Experimentally, Li3VO4 (Pmn21) has a volume of 10.65 Å³/atom (diffraction).
Task: estimate the PBEsol result for tetragonal Li3VO4 (space group I4/mmm, No. 139).
Answer: atomic volume 8.0 Å³ per atom

Q: What does PBEsol+DMFT give for orthorhombic RhSn2 (space group Cmce, No. 64) (+1% strain applied along the [100] axis)?
A: The highest long-lived on-site d-electron moment in the paramagnetic (PM) phase is 0.030 μ_B, the highest instantaneous on-site magnetic moment of the d electrons is 1.130 μ_B and the quasiparticle mass renormalization is 1.041.